DFT results

Q: What does HSE06 hybrid DFT give for Ti2CS [P63/mmc]?
A: The ΔHf is -1.40 eV per atom.

Q: What does optB88-vdW give for Cs2MgSn3Se8 [#19]?
A: The lattice parameter a is 7.960 angstrom, the lattice constant b is 12.682 angstrom and the c-axis length is 18.707 angstrom.
As measured, it has a = 7.905, b = 12.766, c = 18.474 Å (293 K, diffraction, on the paper's own axes).

Task: estimate the DFT (PBEsol) result for La3LuSe6 [#58].
Answer: ΔHf -2.00 eV per atom

Task: estimate the rev-vdW-DF2 result for half-Heusler hafnium nickel stannide [#216].
Answer: stiffness matrix element C33 250 GPa, stiffness matrix element C44 74.8 GPa and stiffness matrix element C66 74.8 GPa

Q: What does optB86b-vdW give for α-cobalt(II) orthosilicate (remark: in its own antiferromagnetic order)?
A: The net magnetic moment μ is 0.00 μ_B/atom.

Task: estimate the vdW-DF3-opt2 result for sodium beta-alumina (NaAl11O17).
Answer: compression modulus 156 GPa
Measurements on it find a bulk modulus of 150 GPa (beta alumina, ceramic, nominal composition).

Task: estimate the HSEsol result for δ-titanium dihydride.
Answer: V/N 6.9 Å^3/atom
Experimentally, TiH2 (Fm-3m) has a volume of 7.25 Å³/atom (diffraction).

Q: What does rev-vdW-DF2, Reuss's bound, as under hydrostatic pressure give for 2H-tin(IV) sulfide?
A: The compression modulus is 25 GPa.
In experiments on it, the bulk modulus is 29 GPa (berndtite, single crystal, isothermal, linear P-V fit to 5 GPa, static compression).

Q: What does DFT (PBE) give for GdFe3(BO3)4 (gadolinium ferroborate) [#155]?
A: The theoretical minimum direct band gap is 1.07 eV.

Q: What does HSE06+D3 give for K2Mo3O10 (dipotassium trimolybdate) [#15]?
A: The low-frequency dielectric constant is 8.1.
Measurements on it find a static permittivity of 5.6 (ceramic, microwave frequency, sintered at 520 °C).

Q: What does optB86b-vdW give for marcasite iron ditelluride?
A: The lattice parameter a is 5.237 angstrom, the lattice constant b is 6.229 angstrom and the c-axis length is 3.867 angstrom.
When it is measured, a = 5.26 Å (ε, oP6, on the paper's own axes).

Q: What does HSE06+D3 give for Cs2CuCl4 (cesium tetrachlorocuprate(II)) [#62]?
A: The spin magnetic moment of Cu is 0.67 Bohr magnetons.

Task: estimate the DFT-LDA result for 1T-titanium(IV) selenide (remark: without LO-TO splitting).
Answer: ω_max(Γ) 316 cm^-1

Task: estimate the PBE0 result for wurtzite CdS [P63mc].
Answer: shear modulus (isotropic average) 18.5 GPa, E_iso 50.3 GPa, polycrystalline Poisson's ratio ν 0.360, stiffness matrix element C11 86.2 GPa, stiffness matrix element C12 50.3 GPa and stiffness matrix element C13 43.1 GPa
As measured, it has a shear modulus of 15 GPa (hexagonal, 293 K, polycrystal average from single-crystal data), a Young's modulus of 42 GPa (hexagonal, polycrystal, 293 K), a Poisson's ratio of 0.38 (hexagonal, 293 K, polycrystal average from single-crystal data), a C11 of 86.5 GPa (greenockite, single crystal, 298 K), a C12 of 52.08 GPa (B4 (α-ZnS type), 300 K) and a C13 of 46.16 GPa (hexagonal, single crystal, 298 K).

Task: estimate the vdW-DF3-opt2 result for C15b ZrNi5.
Answer: longitudinal sound speed 6.05 km/s, transverse speed of sound 3.23 km/s and Debye temperature θD 465 K
In the lab, ZrNi5 (F-43m) shows a Debye temperature of 485 K (AuBe5 type).

Q: What does HSE06+D3 give for antifluorite Be2B [Fm-3m]?
A: The compression modulus is 160 GPa.
Experimentally, Be2B (Fm-3m) has a bulk modulus of 152 GPa (ceramic, contains BeO and BeB2 impurities, some porosity).

Task: estimate the PBE0 result for spinel iron thiochromite [#227].
Answer: lattice parameter a 10.040 angstrom
As measured, it has a = 9.997 Å (normal spinel, x-ray powder diffraction).

Task: estimate the MS2 result for sulvanite (Cu3VS4) (remark: without LO-TO splitting).
Answer: ω_max(Γ) 451 cm^-1

Task: estimate the r2SCAN0 result for CsCl-type CsI [Pm-3m].
Answer: theoretical band-gap energy 5.86 eV
As measured, it has a band gap of 6.14 eV (at 9 K, by three-photon spectroscopy, on a single crystal).

Task: estimate the revPBE result for scheelite-type calcium tungsten oxide.
Answer: shear modulus (isotropic average) 28.5 GPa, E_iso 74.3 GPa, polycrystalline Poisson's ratio ν 0.303, stiffness matrix element C11 114 GPa, stiffness matrix element C12 39.8 GPa and stiffness matrix element C13 40.6 GPa
When it is measured, the shear modulus is 37.23 GPa (tetragonal, 293 K, Hill average of measured adiabatic single-crystal elastic constants), the Young's modulus is 96 GPa, the Poisson's ratio is 0.31 (tetragonal, 293 K, Hill average of single-crystal elastic constants), the C11 is 146 GPa (tetragonal, single crystal, 298 K), the C12 is 55.4 GPa (single crystal, 293 K) and the C13 is 50.4 GPa (single crystal, 293 K).

Q: What does rev-vdW-DF2 give for skutterudite iridium triarsenide?
A: The V/N is 19.5 Å^3/atom.
Measurements on it find a volume of 18.97 Å³/atom (diffraction).

Q: What does vdW-DF3-opt2 give for Nb2CAs MAX phase?
A: The lattice parameter a is 3.323 angstrom and the c-axis length is 11.933 angstrom.
Experiment gives Nb2CAs (P63/mmc) a = 3.324 Å (powder, X-ray diffraction).

Task: estimate the LAK result for MgZn2-type HfAl2.
Answer: V/N 17.4 Å^3/atom

Q: What does DFT (PBE) give for NaBO2 (sodium metaborate) [#167]?
A: The lattice parameter a is 11.986 angstrom and the c-axis length is 6.594 angstrom.
When NaBO2 (R-3c) is measured, a = 11.925, c = 6.439 Å (X-ray diffraction).